{"compound": "ordered ZrSSe₀.₅Te₀.₅", "space_group": "Pm", "method": "vdW-DF", "DOS near E_F (about ±0.4 eV) [states/eV per atom]": 0.364}
{"compound": "BN₄Sc₃", "space_group": "Pm", "method": "GGA-PBE", "remark": "doubtful: it includes the strain energy of another functional's geometry", "E_form [eV per atom]": -1.27}
{"compound": "O₃Y₂", "space_group": "P-3m1", "system": "on the lattice of La2O3", "method": "GGA-PBE", "mean nearest-neighbour (NN) spacing [Å]": 2.435, "mean Y-site bond distance (CN = 7) [Å]": 2.539}
{"compound": "AlBi₂MnO₆", "space_group": "R3", "method": "GGA-PBEsol", "DOS near E_F (about ±0.2 eV) [states/eV per atom]": 0.296, "spin polarization near E_F [%]": 100, "maximum spin magnetic moment on a single atom [Bohr magnetons]": 3.565}
{"compound": "AsCs₂SeY", "space_group": "P-6m2", "method": "LDA", "a-axis length [Å]": 4.674, "cell length c [Å]": 10.41, "ρ_calc [g/cm3]": 4.286, "mean nearest-neighbour (NN) spacing [Å]": 3.072, "minimum first-shell distance around As [Å]": 2.699, "longest As bond length in the first coordination shell [Å]": 2.699}
{"compound": "cubic perovskite ScLaO3", "space_group": "Pm-3m", "system": "on the lattice of ScInO3", "method": "GGA-PBE", "calculated minimum direct energy gap [eV]": 2.671, "lab value": "unstrained ScLaO3 (Pnma): band gap = 6.0 eV (onset of optical conductivity)"}
{"compound": "AlIn₂O₆Sc", "space_group": "R3", "method": "SevenNet-l3i5+D3(BJ) (machine-learned potential)", "arithmetic mean of the Voigt and Reuss shear moduli [GPa]": 79.77, "aggregate Young's modulus Y (VRH) [GPa]": 207.3, "elastic constant C11 [GPa]": 309.3, "elastic constant C12 [GPa]": 145.6, "elastic constant C13 [GPa]": 107.2, "elastic constant C33 [GPa]": 234.5}
{"compound": "half-Heusler AuScSn", "space_group": "F-43m", "method": "GGA-PBEsol", "compression modulus [GPa]": 103}
{"compound": "CsI₃Pb", "space_group": "I4/mcm", "system": "+1.2% uniaxial strain along [100]", "method": "GGA-PBEsol", "mean atomic volume [Å³/atom]": 47.2, "lab value": "unstrained CsI3Pb (Pnma): volume = 47.46 Å³/atom (295 K, diffraction)"}
{"compound": "Ge3Si3N8", "space_group": "C2", "method": "GGA-PBE", "electron effective mass [m_0]": 0.37}
{"compound": "In2GaP3", "space_group": "Cm", "system": "P1 order", "method": "PBE0", "calculated band-gap energy [eV]": 2.40}
{"compound": "InO₆ScY₂", "space_group": "R3", "system": "-3% biaxial strain in the (10-10) plane", "method": "WC", "calculated minimum direct energy gap [eV]": 3.937}
{"compound": "AgCoMo₆", "space_group": "Pm-3", "system": "+1.6% biaxial strain in the (001) plane", "method": "SevenNet-l3i5 (machine-learned potential)", "total energy per atom referenced to zero strain [meV per atom]": 9.976, "half-trace of the in-plane stress tensor (compression negative) [GPa]": 6.264}
{"compound": "AlBAs2", "space_group": "P-3m1", "method": "rVV10", "a-axis length [Å]": 3.482, "cell length c [Å]": 14.41, "ρ_calc [g/cm3]": 4.117, "mean nearest-neighbour (NN) spacing [Å]": 2.209}
{"compound": "HfTi3N4", "space_group": "C2/m", "system": "+2.4% biaxial strain in the (100) plane", "method": "GFN1-xTB (tight binding)", "mean atomic volume [Å³/atom]": 9.7}
{"compound": "BiNb", "space_group": "I4₁md", "system": "-1.6% biaxial strain in the (001) plane", "method": "GGA-PBE", "out-of-plane strain normal to (001) [%]": 2.469}
{"compound": "Ni8CO", "space_group": "P4/mmm", "system": "+3% uniaxial strain along [001]", "method": "GGA-PBEsol", "a-axis length [Å]": 3.673, "cell length c [Å]": 7.604, "ρ_calc [g/cm3]": 8.053, "mean nearest-neighbour (NN) spacing [Å]": 1.985, "minimum first-shell distance around C [Å]": 1.821, "longest C bond length in the first coordination shell [Å]": 1.837}
{"compound": "Al3AsSb2", "space_group": "P3m1", "system": "-3% uniaxial strain along [11-20]", "method": "GGA-PBE", "total energy per atom referenced to zero strain [meV per atom]": 6.929, "σ (uniaxial, tension positive) [GPa]": -2.661}
{"compound": "AlAsBN", "space_group": "P-6m2", "method": "LDA", "E_form [eV per atom]": -0.28}
{"compound": "hexagonal O₃W", "space_group": "P6/mmm", "method": "PET-OMAD-S (machine-learned potential)", "compression modulus [GPa]": 177, "lab value": "O3W (P21/c): bulk modulus = 27 GPa"}
{"compound": "CrO₃Sn", "space_group": "P2₁/m", "method": "r²SCAN", "maximum spin magnetic moment on a single atom [Bohr magnetons]": 2.900}
{"compound": "h-BN", "space_group": "P6₃/mmc", "system": "-2.4% uniaxial strain along [0001]", "method": "rev-vdW-DF2", "total energy per atom referenced to zero strain [meV per atom]": 0.855, "σ (uniaxial, tension positive) [GPa]": -1.002}
{"compound": "KLaO₆Zr₂", "space_group": "P4/mmm", "method": "SevenNet-0 (machine-learned potential)", "remark": "without LO-TO splitting", "maximum zone-center phonon frequency (no LO-TO splitting) [cm-1]": 743}
{"compound": "HfN₃Zr₂", "space_group": "Cmcm", "system": "-3% biaxial strain in the (001) plane", "method": "GGA-PBEsol", "calculated band-gap energy [eV]": 0.00}